Simulation summary

Mg3CdO4 (Cm), at 2 GPa | DFT-PBEsol | volume 12 Å³/atom
ordered Na₀.₇₅Li₀.₂₅S (P-6m2, no. 187), -3% [0001] uniaxial strain | DFT-PBEsol | lattice constant a 4.337 Å | lattice constant c 9.864 Å | density 2.110 g/cm³ | mean distance to the nearest neighbour 2.468 Å | shortest distance from Li to its first shell of neighbours 2.721 Å | longest distance from Li to its first shell of neighbours 2.721 Å
F₆Fe₂LiNa (Amm2, no. 38), under uniaxial strain of +1% in the [100] direction, other dimensions fixed | DFT-PBEsol | net moment 0.8 μB/atom
Sn4GeSeTe4 (R3m), +2.4% biaxial strain in the (0001) plane, other dimensions held | PET-OMAD-S (machine-learned potential) | energy relative to the unstrained cell 9.135 meV/atom | mean in-plane stress, positive in tension 1.987 GPa
L12 Pd₃Sc | DFT (LDA) | density of states within about 0.2 eV of the Fermi level 0.664 states/eV per atom
GeN₄Sn₂ (Pm, no. 6), P = 2 GPa | HSE06+D3(BJ) | calculated band gap 1.8 eV
Mg₃SeTe₂ (P3m1, no. 156) | DFT-PBEsol | elastic constant C33 64.12 GPa | elastic constant C44 10.53 GPa | Poisson's ratio (Hill average) 0.355 | longitudinal speed of sound in a polycrystal 3.899 km/s | transverse speed of sound in a polycrystal 1.848 km/s | elastic Debye temperature 197.4 K
As₅GaSr₆ (P6₃/mcm, no. 193) | PET-OMAD-S (machine-learned potential) | elastic constant C44 16.72 GPa | Poisson's ratio (Hill average) 0.235 | longitudinal speed of sound in a polycrystal 3.723 km/s | transverse speed of sound in a polycrystal 2.191 km/s | elastic Debye temperature 224.8 K
HfSe₄Ta (P2/m, no. 10), -2.4% isotropic strain within the (100) plane | PBE+D3(BJ) | lattice constant a 6.152 Å | lattice constant b 3.477 Å | lattice constant c 6.046 Å | density 8.670 g/cm³ | mean distance to the nearest neighbour 2.600 Å | shortest distance from Se to its first shell of neighbours 2.592 Å
HgTe (F-43m, no. 216) | DFT-PBE (remark: doubtful) | shear modulus (Hill average) 12.68 GPa | Young's modulus (Hill average) 33.84 GPa | elastic constant C11 43.54 GPa | elastic constant C12 29.41 GPa | elastic constant C44 18.74 GPa | Poisson's ratio (Hill average) 0.335; vs experiment: shear modulus = 14.7 GPa, Young's modulus = 39.4 GPa (290 K, Hill average from single-crystal stiffnesses), C11 = 53.61 GPa (single crystal, 298 K), C12 = 36.6 GPa (cubic), C44 = 20.4 GPa (single crystal, 290 K), Poisson's ratio = 0.344 (isotropic average of measured elastic constants)
AsBGaN (P3m1, no. 156) | DFT (LDA) | density of states within about 0.2 eV of the Fermi level 0.201 states/eV per atom
ZrSi3C2Ge2 (P3m1) | rVV10 | density 4.571 g/cm³ | mean distance to the nearest neighbour 2.136 Å | lattice constant a 3.247 Å | lattice constant c 13.72 Å | mean distance from the Zr site to its first shell of neighbours 2.280 Å